Crystal & Space group & Functional & Result & experiment \\
\hline
orthorhombic CeZr$_{2}$O$_{6}$ & Immm & HSE06 & computed smallest direct gap 3.85 eV & - \\
CsSb2F7 & C2 & PBE0 & computed smallest direct gap 6.66 eV; density ρ 3.88 g/cm^3 & - \\
monoclinic ThTe$_{3}$ (thorium tritelluride) & P2$_{1}$/m & HSE06 & computed smallest direct gap 1.11 eV & - \\
orthorhombic CrSeBr (chromium selenide bromide) & Pmmn & HSE06 & computed smallest direct gap 1.15 eV & - \\
HfOS & R-3m & HSE06 & computed smallest direct gap 3.79 eV & - \\
thallium indium disulfide-III & P6$_{3}$/mmc & HSE06 & computed smallest direct gap 1.98 eV & TlInS2 (layered, C2/c): smallest direct gap 2.58 eV (10 K, absorption and reflection spectroscopy) \\
tetragonal Li$_{3}$VS$_{4}$ & I$\bar{4}$2m & HSE06 & computed smallest direct gap 2.80 eV & - \\
anti-K2NiF4-type Sr$_{4}$P$_{2}$O & - & HSE06 & computed smallest direct gap 1.98 eV & - \\
rhombohedral Mg$_{2}$InSbO$_{6}$ & R3 & HSE06 & computed smallest direct gap 4.17 eV & - \\
orthorhombic Ca$_{3}$Zr$_{2}$TiO$_{9}$ & Pnma & HSE06 & computed smallest direct gap 3.92 eV & - \\
Sn(OH)Cl & C2/m & HSE06 & computed smallest direct gap 3.28 eV & - \\
monoclinic Tl$_{2}$ZrCl$_{6}$ (thallium zirconium chloride) & P2$_{1}$/c & HSE06 & computed smallest direct gap 4.34 eV & - \\